{"formula": "TiO2(B)", "sg": "C2/m", "xc": "PBE", "theoretical smallest direct gap [eV]": 2.929, "lab value": "TiO2 (anatase, I41/amd): smallest direct gap = 3.5 eV"}
{"formula": "stishovite (SiO2)", "sg": "P42/mnm", "case": "at 4 GPa", "xc": "PBEsol", "theoretical smallest direct gap [eV]": 5.580, "lab value": "SiO2 (P42/mnm) at ambient pressure: optical gap = 8.75 eV (single crystal, 290 K, optical absorption threshold)"}